When LiFeSi2O6 pyroxene (space group C2/c, no. 15) is calculated with r²SCAN+U, the bulk modulus B0 is 120 GPa.

When CuHg2AlTe4 (space group I-4) is calculated with r²SCAN, the bulk modulus B0 is 47 GPa.

We ran r²SCAN on CaBi2Se4 (space group Pnma, no. 62) and found that its bulk modulus B0 is 50 GPa.

Measurements on MoB2 (R-3m) find a bulk modulus of 296 GPa (powder, synchrotron XRD in diamond anvil cell). We ran r²SCAN on beta-MoB2 and found that its bulk modulus B0 is 312 GPa.

We ran r²SCAN on W3TeO12 (space group P1) and found that its bulk modulus B0 is 64 GPa.

When Cs2CdSnTe4 (space group I-42m, no. 121) is calculated with r²SCAN+rVV10, the bulk modulus B0 is 19 GPa.

We ran PBEsol on Sc3AlB4 (space group Pmmm, no. 47) and found that its bulk modulus B0 is 149 GPa.

When ordered Hf1.5Ti0.5N (space group C2/m, no. 12) is calculated with r²SCAN, the bulk modulus B0 is 185 GPa.